{"compound": "zircon-type ZrSiO4", "system": "temperature: 300, grain: 20", "method": "r2SCAN", "lattice thermal conductivity along c at 300 K by the Boltzmann equation in r2SCAN [W/(m K)]": 24.16, "measured": "thermal conductivity = 4.8 W/(m K) (zircon, along c, 298 K)"}
{"compound": "AlSb3O6", "space_group": "P2_1", "method": "Meep, on r2SCAN+rVV10 with the gap of HSE06", "wire-grid extinction ratio at 193 nm [dB]": 41.0, "wire-grid transmittance at 193 nm [%]": 28}
{"compound": "Sc4MgB4ON2", "space_group": "R-3m", "method": "r2SCAN", "bulk modulus [GPa]": 186}
{"compound": "Ba2Sr2AsPH2", "space_group": "P2_1", "method": "r2SCAN+rVV10", "bulk modulus [GPa]": 34}
{"compound": "YMnCo4", "space_group": "I-4m2", "method": "r2SCAN", "largest atomic moment [μB]": 3.93, "magnetisation [T]": 1.39, "size of the spin polarisation at Fermi level [%]": 70, "lead of parallel spins over the best other order [meV per magnetic atom]": 102}
{"compound": "Ba6ThO8", "space_group": "Fm-3m", "method": "HSE06", "theoretical band gap [eV]": 4.09}
{"compound": "LiGa2Al4SnAs7", "space_group": "R3m", "system": "temperature: 300", "method": "Boltzmann equation in the hybrid HSE06", "mean lattice thermal conductivity at 300 K by the Boltzmann equation in HSE06 [W/(m K)]": 12.59, "lattice thermal conductivity in HSE06 at 300 K in the worst direction [W/(m K)]": 2.45, "ratio of the lattice thermal conductivity in HSE06 at 300 K in the best direction to that in the worst": 7.2, "mean width of the phonons, as a share of their frequency, in HSE06 at 300 K [%]": 1.1, "share of the lattice thermal conductivity that is tunnelling between modes at 300 K by the Boltzmann equation in HSE06 [%]": 0.95}
{"compound": "TmTh2Pt2AgSn3", "space_group": "P3m1", "method": "r2SCAN, without spin-orbit coupling, over all directions", "mean electron effective mass [m_e]": 0.44}
{"compound": "TaPt2", "space_group": "Cmcm", "method": "revTPSS", "volume [Å³/atom]": 15.8, "measured": "volume = 15.90 Å³/atom (diffraction)"}
{"compound": "LuYGaSbO7", "space_group": "Imma", "method": "r2SCAN", "theoretical band gap [eV]": 3.40}
{"compound": "HoV6Sn6(10-11) surface", "space_group": "P6/mmm", "method": "r2SCAN", "work function [eV]": 4.41}
{"compound": "ZnAlSbTe", "space_group": "R3m", "method": "strained cells' levels (r2SCAN, without spin-orbit coupling)", "holes' deformation potential [eV]": 2.9}
{"compound": "Rh3IrS6", "space_group": "P-1", "method": "r2SCAN+rVV10", "formation energy [eV/atom]": -0.62}
{"compound": "TlCuSe4", "space_group": "P2_12_12_1", "method": "r2SCAN+rVV10", "formation energy [eV/atom]": -0.18}
{"compound": "Bi4Se3S3(012) surface", "space_group": "Pmc2_1", "method": "r2SCAN+rVV10", "surface energy [J/m2]": 0.40}
{"compound": "Sb4As2Te3", "space_group": "P-3m1", "method": "r2SCAN+D4", "bulk modulus [GPa]": 35}
{"compound": "ZrTi3", "space_group": "P6/mmm", "method": "r2SCAN", "volume [Å³/atom]": 19.0}
{"compound": "Ge2Po2Te3", "space_group": "R-3m", "method": "r2SCAN+D4", "formation energy [eV/atom]": 0.05}
{"compound": "TiTaB2(103) surface", "space_group": "Pmmm", "method": "r2SCAN", "surface energy [J/m2]": 3.23}
{"compound": "Sc2PdGe3", "space_group": "P6_3/mmc", "method": "r2SCAN", "volume [Å³/atom]": 18.2}
{"compound": "cubic tantalum monocarbide", "method": "r2SCAN, intrinsic part, bands filled at 300 K", "spin Hall conductivity in r2SCAN with the spin along its own flow [ħ/e S/cm]": 0, "spin Hall conductivity in r2SCAN [ħ/e S/cm]": -251}
{"compound": "ZrTi3O8", "space_group": "I-42d", "method": "HSE06+D3", "formation energy [eV/atom]": -3.27}
{"compound": "Os3Te2Se4", "space_group": "Pbca", "method": "r2SCAN+rVV10", "volume [Å³/atom]": 19.2}
{"compound": "Sn2OIF", "space_group": "Ccc2", "method": "r2SCAN", "density [g/cm³]": 5.89, "energy above competing phases [meV/atom]": 57, "cohesive energy [eV/atom]": 3.69}
{"compound": "Ca6Sn2NH", "space_group": "Fm-3m", "system": "temperature: 600, bands: hse06, carriers: holes, doping: 19", "method": "perturbation theory (r2SCAN)", "electronic permittivity, as AMSET was given it": 12.8}
{"compound": "CdGa4ON4", "space_group": "R3m", "method": "r2SCANh", "theoretical band gap [eV]": 1.41}
{"compound": "CuZn2AlSe4", "space_group": "I-42m", "method": "r2SCAN", "shear modulus [GPa]": 31, "Young's modulus [GPa]": 80}
{"compound": "Th2Ta2ON4S2", "space_group": "I4/mmm", "method": "HSE06", "theoretical least direct gap [eV]": 1.63, "theoretical band gap with spin-orbit coupling [eV]": 1.48}
{"compound": "NbWReS6", "space_group": "P2_1/m", "system": "scheme: MBD-FI, parts: layers", "method": "HSE06 without dispersion (on r2SCAN's structures)", "exfoliation energy in HSE06 without a dispersion term [meV/Å²]": -0.4}
{"compound": "Pd5Ag3Au4", "space_group": "Pmm2", "method": "r2SCAN", "net magnetic moment [μB/atom]": 0.00}
{"compound": "NiGaO3", "space_group": "P-1", "method": "r2SCAN+U", "volume [Å³/atom]": 9.4}
{"compound": "Cs2RbGaOS2", "space_group": "P21/c", "method": "r2SCAN", "density [g/cm³]": 3.94, "energy above competing phases [meV/atom]": 0, "cohesive energy [eV/atom]": 3.46}